trigonal AuCoSn₂ in P3m1; PET-OMat-S (machine-learned potential); Hill-averaged shear modulus GH 31.59 GPa; Young's modulus (Voigt–Reuss–Hill average) 84.81 GPa; elastic stiffness constant C11 113.9 GPa; elastic stiffness constant C12 69.31 GPa; elastic stiffness constant C13 73.21 GPa; elastic stiffness constant C33 160.8 GPa
Zn3S2Se in C222, +1.2% uniaxial strain along [010]; GLLB-SC (remark: doubtful: the k-points may have missed a band edge, or a crossing of bands); theoretical band gap 1.91 eV
monoclinic Sn₃PtS₈ in C2/m; PBE+D3(BJ); electron band mass 0.55 m_0
tetragonal Ca₂CuO₂Cl₂ in I4/mmm; DFT (LDA); lattice constant a 3.783 Å; c-axis lattice parameter 14.50 Å; volumetric mass density 3.946 g/cm³; mean distance to the closest neighbouring atom 2.273 Å; shortest Cu–neighbor distance in the first coordination shell 1.892 Å; maximum first-shell bond length around copper 1.892 Å [observed: a = 3.867, c = 15.041 Å (tetragonal K2NiF4-type, 300 K, diffraction)]
ZnSnN2 in R3m; DFT-PBE; atomic volume 14.1 Å³/atom
rhombohedral HSbTe₃ in R3̄; PET-OMat-S (machine-learned potential); lowest zone-center optical phonon frequency (negative if imaginary) -811.4 cm⁻¹
VSnSe4 in P-3m1; WC; DOS within ~0.4 eV of EF 0.492 states/eV per atom; spin polarisation of the electronic states near the Fermi level 67.64 %; largest single-site spin moment (m_max) 1.271 Bohr magnetons
WSi in P-6m2; DFT-PBEsol; ΔHf -0.14 eV/atom
trigonal InAl₂As₃ in P3m1; DFT-HSE06; theoretical band gap 1.35 eV
C14 HfFe₂, under 5 GPa; RPBE; theoretical band gap 0.00 eV
Co3PdSi4 in R3, +1% biaxial strain in the (10-10) plane; WC; DOS within ~0.2 eV of EF 0.431 states/eV per atom; strain energy per atom 2.691 meV per atom; avg. in-plane stress (+ = tension) 3.556 GPa
cubic Nb₆InSn in Pm3̄; DFT-PBEsol; lattice constant a 5.256 Å; volumetric mass density 9.043 g/cm³; mean distance to the closest neighbouring atom 2.683 Å
orthorhombic Sn₂GeSi₅ in Pmm2; DFT-PBE (remark: without LO-TO splitting); highest optical phonon frequency at Γ 464 cm⁻¹
orthorhombic TiSi in Cmmm, biaxial ε∥ = -1.5%, (001) plane; SCAN; DOS within ~0.2 eV of EF 0.487 states/eV per atom
tetragonal TaO₂F in P4/mmm, uniaxial [110] strain of -0.75%; DFT-PBEsol; theoretical band gap 1.47 eV [observed: unstrained TaO2F (perovskite-type with empty A site, Pm-3m): band gap = 4.1 eV (powder, diffuse reflectance)]
hexagonal TiAs in P6₃/mmc, biaxial ε∥ = -2%, (0001) plane; DFT-PBE; atomic volume 17.1 Å³/atom
rhombohedral Li₂HfWO₆ in R3, uniaxial [0001] strain of -1.5%; DFT-PBE; lattice constant a 5.231 Å; c-axis lattice parameter 13.73 Å; volumetric mass density 7.230 g/cm³; mean distance to the closest neighbouring atom 1.964 Å; shortest Li–neighbor distance in the first coordination shell 2.015 Å; maximum first-shell bond length around lithium 2.267 Å
trigonal SnSi₂CGe₂ in P3m1, uniaxial [0001] strain of -1%; DFT-r2SCAN; atomic volume 19.4 Å³/atom
monoclinic GeHf₅N₈ in Pm; DFT-PBE; ΔHf -1.19 eV/atom
trigonal In₄SeS₃ in P3̄m1, biaxial ε∥ = -1%, (0001) plane; r²SCAN+D3(BJ); lattice constant a 3.870 Å; c-axis lattice parameter 33.16 Å; volumetric mass density 4.900 g/cm³; mean distance to the closest neighbouring atom 2.543 Å; shortest S–neighbor distance in the first coordination shell 2.520 Å; maximum first-shell bond length around sulfur 2.520 Å
Ag5CuSn2 in Pmm2, +2.4% uniaxial strain along [100]; DFT-PBE; DOS within ~0.2 eV of EF 0.272 states/eV per atom; strain energy per atom 2.135 meV per atom; tension-positive uniaxial stress 1.482 GPa
orthorhombic BaSrZr₂O₆ in Amm2, biaxial ε∥ = +3%, (100) plane; MACE-MPA-0 (machine-learned potential); atomic volume 15.8 Å³/atom
orthorhombic WMo₂Si₆ in C222; TPSS; atomic volume 13.3 Å³/atom
triclinic TiVP₄O₁₄ in P1, biaxial ε∥ = -1%, (001) plane; DFT-PBE; maximum first-shell bond length around oxygen 1.622 Å; lattice strain Δd/d0 of the (001) planes 1.053 %
rhombohedral ZnCdSn₂O₆ in R3; MACE-MPA-0 (machine-learned potential); atomic volume 12.7 Å³/atom
monoclinic CsCrF₃ in C2/m; DFT-PBEsol; largest single-site spin moment (m_max) 3.641 Bohr magnetons
cubic NbCo in Pm3̄m; PET-OMat-S (machine-learned potential); maximum zone-centre vibrational frequency of the computational cell 198.5 cm⁻¹
rhombohedral MgCoO₂ in R3̄m, under 6 GPa; vdW-DF2; DOS at EF 0.685 states/eV per atom; mean magnitude of the group velocity on the Fermi surface 1.271 10⁵ m/s; spin polarisation of the electronic states near the Fermi level -100 %; largest single-site spin moment (m_max) 2.563 Bohr magnetons
SrAuAs in P63/mmc, -1.5% biaxial strain in the (10-10) plane; DFT-r2SCAN; strain energy per atom 4.212 meV per atom; avg. in-plane stress (+ = tension) -1.861 GPa
Ag6InSn in P4/mmm, +1.5% biaxial strain in the (001) plane; DFT-PBEsol (remark: doubtful); DOS within ~0.2 eV of EF 0.328 states/eV per atom
trigonal MgCdZn₈O₁₀ in P3m1; MACE-MPA-0 (machine-learned potential); Hill-averaged shear modulus GH 36.22 GPa; Young's modulus (Voigt–Reuss–Hill average) 98.84 GPa; elastic stiffness constant C11 173.0 GPa; elastic stiffness constant C12 99.89 GPa; elastic stiffness constant C13 88.74 GPa; elastic stiffness constant C33 193.9 GPa
cubic Rb₂S, under 1 GPa; HSE06@PBE; theoretical band gap 3.12 eV